Computed values

With HSE06, we obtain for K2TaSbO6 (P23) a computed smallest valence-to-conduction band separation at the same k-point of 4.96 eV.
Calculations on HIO3 (P212121) with r²SCAN+D4 yield a computed smallest valence-to-conduction band separation at the same k-point of 3.72 eV.
With HSE06, we obtain for Na2LiSbSe3 (P213) a computed smallest valence-to-conduction band separation at the same k-point of 2.76 eV.
With HSE06, we obtain for sodium bis(oxalate)borate (Cmcm) a computed smallest valence-to-conduction band separation at the same k-point of 5.46 eV.
With HSE06, we obtain for Rb2Na2BaP2 (R-3m) a computed smallest valence-to-conduction band separation at the same k-point of 0.70 eV.
Calculations on SrThO3 (Pm-3m) with HSE06 yield a computed smallest valence-to-conduction band separation at the same k-point of 3.41 eV, a crystal density of 6.55 g/cc and an energy relative to competing phases of 324 meV atom⁻¹. As measured, SrThO3 (orthorhombic perovskite, Pnma) has a density of 7.07 g/cm³ (theoretical density).
With HSE06, we obtain for KMgRhF6 (Pna2_1) a computed smallest valence-to-conduction band separation at the same k-point of 4.37 eV.
With HSE06, we obtain for Li3SeCl (R3m) a computed smallest valence-to-conduction band separation at the same k-point of 4.30 eV.
With HSE06, we obtain for CuInSi2SbAs3 (P1) a computed smallest valence-to-conduction band separation at the same k-point of 1.02 eV.
With HSE06, we obtain for SmAgSe2 (P3m1) (remark: 4f levels left out) a computed smallest valence-to-conduction band separation at the same k-point of 2.55 eV.
With HSE06, we obtain for Sr2YH7 (Imm2) a computed smallest valence-to-conduction band separation at the same k-point of 2.56 eV.
Calculations on SbPI6 (R3) with HSE06 yield a computed smallest valence-to-conduction band separation at the same k-point of 2.80 eV.
Calculations on SnICl (P2_1/c) with HSE06+D3 yield a computed smallest valence-to-conduction band separation at the same k-point of 3.39 eV and a crystal density of 5.18 g/cc.
Calculations on strontium hydride bromide (P4/nmm) with HSE06 yield a computed smallest valence-to-conduction band separation at the same k-point of 4.79 eV.
With HSE06, we obtain for rubidium tin tribromide (R3c) a computed smallest valence-to-conduction band separation at the same k-point of 2.72 eV.
Calculations on β-calcium orthosilicate with r²SCAN yield a computed smallest valence-to-conduction band separation at the same k-point of 5.64 eV.
Calculations on lead sulfocyanate (C2/c) with HSE06 yield a computed smallest valence-to-conduction band separation at the same k-point of 3.53 eV.
Calculations on PbBiO2Br (Amm2) with r²SCAN yield a computed smallest valence-to-conduction band separation at the same k-point of 2.72 eV. Experimentally, PbBiO2Br (alloy, I4/mmm) has a band gap of 2.3 eV (absorption edge in diffuse reflectance at ambient pressure).
With r²SCAN, we obtain for K2MgH4 (I4/mmm) a computed smallest valence-to-conduction band separation at the same k-point of 4.39 eV.
Calculations on Ag2HgSiTe4 (P-42m) with HSE06 yield a computed smallest valence-to-conduction band separation at the same k-point of 0.77 eV.
With r²SCAN, we obtain for scandium orthoniobate (I4_1/amd) a computed smallest valence-to-conduction band separation at the same k-point of 3.98 eV. When ScNbO4 (monoclinic wolframite-type, P2/c) is measured, the band gap is 4.8 eV (powder, UV-vis diffuse reflectance).
Calculations on gallium monoarsenide (P6_222) with HSE06 yield a computed smallest valence-to-conduction band separation at the same k-point of 0.11 eV. Experiment gives GaAs (zincblende, F-43m) a band gap of 1.42 eV (300 K, spectroscopic ellipsometry).
With r²SCAN, we obtain for caesium tetraiodomercurate (I4/mmm) a computed smallest valence-to-conduction band separation at the same k-point of 1.50 eV.
Calculations on PtHf2N2I4 (C2/m) with HSE06 yield a computed smallest valence-to-conduction band separation at the same k-point of 1.74 eV.